Simulation summary

| compound | symmetry | functional | mean atomic volume [Å3/atom] | expt. |
|---|---|---|---|---|
| SrSiO3 | No. 19 | r2SCAN | 14 | SrSiO3 (C2/c): volume = 14.87 Å³/atom (293 K, diffraction) |